At the GLLB-SC level, Cd2ZnSe3 (I-4m2) (-3% biaxial strain in the (001) plane) shows an electron effective mass m* of 0.10 mₑ.
At the PBE+U level, monoclinic CdMn9O16Zn2 (C2) shows a unit-cell edge length a of 8.318 Å, a cell length b of 8.237 Å, a c-axis length of 9.614 Å and a lattice parameter β (conventional cell) of 90.10 degrees.
At the PBEsol level, monoclinic GeMnPtSi (P21) shows a mean atomic volume of 14 Å3/atom.
According to PBEsol, O3-CoNaO2 (remark: without LO-TO splitting) has a top zone-centre optical mode of 577 cm^-1. As measured, it has a highest zone-centre phonon of 586 cm⁻¹ (powder, Raman scattering).
According to RPBE, SrCaAl4Si4 (P2/m) (-1% biaxial strain in the (001) plane) (remark: doubtful) has a density of states within about 0.2 eV of the Fermi energy of 0.092 states/eV per atom.
At the PBE level, tetragonal MoO6W (P4/mmm) (at 6 GPa) shows a volume change of -2.538 %.
At the PBEsol level, hexagonal GaN (-2% (0001) biaxial strain) shows a strain perpendicular to the (0001) plane of 0.971 %.
According to SevenNet-0 (machine-learned potential), a two-dimensional crystal of AlGaMnTe4 has a formation energy of -0.2 eV atom⁻¹.
At the PET-OMat-S (machine-learned potential) level, orthorhombic FeMnNi5Pd (Pmm2) shows a G_VRH of 85.90 GPa, a polycrystalline Young's modulus (Hill) of 219.5 GPa, an isotropic Poisson ratio (VRH) of 0.278, a polycrystalline longitudinal sound velocity of 5.576 km/s, a polycrystalline shear wave velocity of 3.093 km/s and a Debye temperature ΘD from the average sound velocity of 450.5 K.
At the HSE06 level, tetragonal CaO6SnZr2 (P4/mmm) shows a theoretical direct gap Eg,dir of 3.762 eV.
At the SevenNet-l3i5 (machine-learned potential) level, MgVPCl (P4/mmm) (-1.5% biaxial strain in the (001) plane) (remark: doubtful: it relaxed to a cell whose proportions differ from the given one's by over 8%) shows a strain energy per atom of 3.171 meV atom⁻¹ and an average in-plane stress (σxx + σyy)/2 (tensile > 0) of -1.791 GPa.
According to rev-vdW-DF2, In2PCl (P-6m2) (at 8 GPa) has a theoretical band-gap energy of 0.0 eV.
At the PET-MAD-S 1.6 (machine-learned potential) level, monoclinic B3Ga2N3Sb2 (Cm) shows a formation energy of 0.0 eV atom⁻¹.
At the PBEsol level, rhombohedral C2SiZr (R3m) (under uniaxial strain of +2.25% in the [0001] direction, other dimensions fixed) (remark: doubtful) shows an average high-frequency dielectric constant of 15.06 and a directionally averaged long-wavelength refractive index of 3.880.
According to WC, tetragonal Cd3STe2 (I-4m2) (+1% (100) biaxial strain) has a theoretical band-gap energy of 0.3 eV.
According to SevenNet-0 (machine-learned potential), monoclinic CGe4Si7 (Cm) has a lowest zone-centre optic mode frequency (negative when imaginary) of 59.20 cm^-1.
At the PBEsol level, tetragonal Al2LaLuO6 (I-42m) shows an electron effective mass m* of 0.69 mₑ.
At the rigid-ion Morse (force field) level, cuprite (Cu2O) (uniaxial strain ε = +2% along [111]) shows a mean atomic volume of 13 Å3/atom. In experiments on unstrained Cu2O (Pn-3m), the volume is 12.97 Å³/atom (diffraction).
At the B3LYP level, ferroelectric orthorhombic HfO2 shows a theoretical band-gap energy of 6.5 eV. As measured, HfO2 (phase not stated) has a band gap of 5.5 eV (approximate).
At the PBE level, trigonal AlIn2N3 (P3m1) (+1% (0001) biaxial strain) shows a hole conductivity effective mass (directional harmonic mean) of 0.209 mₑ, a strain energy per atom of 2.056 meV atom⁻¹ and an average in-plane stress (σxx + σyy)/2 (tensile > 0) of 2.628 GPa.
According to PET-OMAD-S (machine-learned potential), W2CSi (R-3m) has a second-order elastic constant C11 of 288.1 GPa, a second-order elastic constant C12 of 269.0 GPa, a second-order elastic constant C13 of 201.2 GPa, a second-order elastic constant C33 of 507.1 GPa and a second-order elastic constant C44 of -5.84 GPa.
According to GW (G0W0@LDA), trigonal C2K2Pd (P-3m1) (lattice parameters set to Rb2PdC2 values) has a theoretical direct gap Eg,dir of 1.839 eV. In the lab, unstrained C2K2Pd (P-3m1) shows a smallest direct gap of 2.55 eV (powder, diffuse reflectance).
According to GW (G0W0@PBE), trigonal AlGa2N3 (P-3m1) (at 8 GPa) has a theoretical band-gap energy of 2.4 eV. When AlGa2N3 (alloy, P63mc) is measured, the band gap is 4.09 eV (film, photoluminescence peak).
According to PBEsol, 39R-CSi (R3m) (-3% (11-20) biaxial strain) has a strain energy per atom of 33.20 meV atom⁻¹ and an average in-plane stress (σxx + σyy)/2 (tensile > 0) of -17.37 GPa.
According to PBEsol, monoclinic AlGa2GdO6 (Cm) has a formation energy of -2.6 eV atom⁻¹.
According to PBEsol, zinc-blende AlN (+0.8% (001) biaxial strain) has a mean atomic volume of 11 Å3/atom. Measurements on unstrained AlN (P63mc) find a volume of 10.43 Å³/atom (diffraction).
According to r²SCAN, epsilon-H2Ti has a mean atomic volume of 7 Å3/atom. When it is measured, the volume is 7.25 Å³/atom (diffraction).
At the PBE level, trigonal AlAs2Ga (P3m1) shows a formation energy of -0.4 eV atom⁻¹.
According to PBE, Ti3GeO8 (Cmmm) (+2.4% biaxial strain in the (010) plane) has an electron effective mass m* of 0.88 mₑ.
According to PET-OMAD-S (machine-learned potential), Al4P3Sb (Amm2) (remark: without LO-TO splitting) has a top zone-centre optical mode of 426 cm^-1.
According to r²SCAN, a sheet of WMoS2Te2 (+2% biaxial strain in its plane) (remark: doubtful) has a hole conductivity effective mass (directional harmonic mean) of 0.474 mₑ.
According to PBEsol, trigonal MgSe2Zn (P3m1) (+1.6% equibiaxial strain in (0001), other strain components zero) (remark: without LO-TO splitting) has a top zone-centre optical mode of 280 cm^-1.